Calculated properties

crystal  space group  functional  mean atomic volume [Å³ per atom]  observed
PrSF  P4/nmm  r²SCAN  18.5  volume 18.06 Å³/atom (diffraction)
CdP2  I4122  r²SCAN  22.4  CdP2 (Pna21): volume 23.07 Å³/atom (diffraction)
TeSO₄  Cc  r²SCAN  15.1  -
CaP₂N₄  Cc  r²SCAN  11.7  -
MnInCr₄S₈  F4̄3m  r²SCAN  19.0  -
VO₂  I4/m  r2SCAN+U  12.0  VO2 (P21/c): volume 9.79 Å³/atom (diffraction)
AgNiAuO₄  Imma  r2SCAN+U  12.4  -
LiScAs₂O₇  C2  r²SCAN  12.4  -
BaZn₃ScGaO₇  P6₃mc  r²SCAN  12.9  -
SrAs  P6̄2m  r2SCAN+rVV10  30.5  -
langasite Ba₃Fe₃TaSi₂O₁₄  -  r2SCAN+U  14.6  -
ordered ZnSe₀.₈S₀.₂  P3m1  r²SCAN  22.1  -
RuIn₃  P4₂/mnm  r²SCAN  22.5  -
Pt₂Te  P6₃/mmc  r²SCAN  19.6  -
BaInAlF₆  P3m1  r²SCAN  14.5  -
Sr6ScGa(BO3)6  R-3  r²SCAN  11.9  -
Pb₃ZrTi₂O₉  Cm  r²SCAN  13.5  -
Fe2AsP3  Pm  r²SCAN  13.2  -
petzite Ag₃AuTe₂  -  r²SCAN  23.9  volume 23.37 Å³/atom (diffraction)
Pb₆S₅  C2/m  r2SCAN+rVV10  27.2  -
zircon-type TbPO₄  -  r²SCAN  12.1  volume 12.13 Å³/atom (diffraction)
Y₂HfS₅  Pnma  r²SCAN  20.3  volume 19.96 Å³/atom (diffraction)
Zn(H2PO2)2  Pmma  r2SCAN+rVV10  11.2  -
CdBeTe₂  Pna2₁  r2SCAN+rVV10  27.8  -
Ba2NiTe3O12  R-3m  r2SCAN+U  14.4  -
TiP₂  Pnma  r²SCAN  14.2  -
ZnScMo₃O₈  Cc  r2SCAN+U  12.1  -
MgGaCrS₄  Imma  r²SCAN  19.2  -
Cr₄SnSe₈  F4̄3m  r²SCAN  23.4  -
Sr₄CrMoO₈  C2/m  r2SCAN+U  13.7  -
Ag₂VO₂(AsO₄)  P1̄  r²SCAN  13.1  -
Ho₆MnTe₂  P6̄2m  r2SCAN+rVV10  26.4  -